## scheelite-type calcium molybdate (#88), spin-unpolarized
r2SCAN0 results
theoretical min. direct gap: 6.15 eV
crystal density: 4.33 g/cm³
experiment: CaMoO4 (scheelite, I41/a): density = 4.28 g/cm³; CaMoO4 (tetragonal scheelite, I41/a): band gap = 4.5 eV (single crystal, optical absorption)